Task: estimate the DFT-HSE06 result for KMgHF2 [P4/mmm].
Answer: theoretical minimum vertical gap between the valence and conduction bands 7.37 eV

Task: estimate the DFT-r2SCAN result for Ga2La3Ni4 [C2/m, no. 12].
Answer: room-temperature resistivity 99.3 μΩ cm

Q: What does r2SCAN, from the optical spectrum give for HfSiW [Pnma, no. 62]?
A: The plasma frequency of the conduction electrons is 3.32 eV.

Q: What does r2SCAN+D4 give for Cl10H30Ir2N10Pt [C2/m, no. 12]?
A: The net spin moment is 0.00 μ_B/atom.

Task: estimate the DFT-r2SCAN result for LaPd2Si [Pnma, no. 62].
Answer: formation energy from the elements -0.94 eV/atom

Task: estimate the r2SCAN+rVV10 result for KPbRbZn [P2_1/m, no. 11].
Answer: ρ 4.44 g/cc, E_compound − E_competing phases 16 meV/atom and cohesive energy of the solid 1.82 eV/atom

Task: estimate the DFT-r2SCAN result for BeGeN2 [Pmc21].
Answer: CBM effective mass 0.31 mₑ

Task: estimate the r2SCAN+rVV10 result for CuNSr [P4_2/mmc, no. 131].
Answer: average volume per atom 17.1 Å³/atom
In the lab, CuNSr (Pnma) shows a volume of 17.92 Å³/atom (diffraction).

Q: What does DFT-r2SCAN give for Rb3NaGe4 [Cmcm]?
A: The formation energy from the elements is -0.26 eV/atom.

Q: What does DFT-r2SCAN give for Ga4Ge3O12 [C2/m, no. 12]?
A: The average volume per atom is 10.2 Å³/atom.

Task: estimate the r2SCAN, of the electrons alone, at long wavelengths result for breyite (CaSiO3) [P-1].
Answer: refraction index 1.673 and Δn 0.031
In the lab, CaSiO3 (P-1) shows a refractive index of 1.635 (wollastonite, single crystal, at 589 nm, mean index of biaxial crystal) and a size of the birefringence of 0.0135 (wollastonite, single crystal, average value for the natural mineral).

Q: What does r2SCAN, of the electrons alone, at long wavelengths give for Na2SO4 [P-3m1]?
A: The Δn is 0.008 and the refraction index is 1.503.
As measured, Na2SO4 (orthorhombic) has a refractive index of 1.477 (at 589 nm, single listed value). As measured, Na2SO4 (thenardite, Fddd) has a size of the birefringence of 0.013.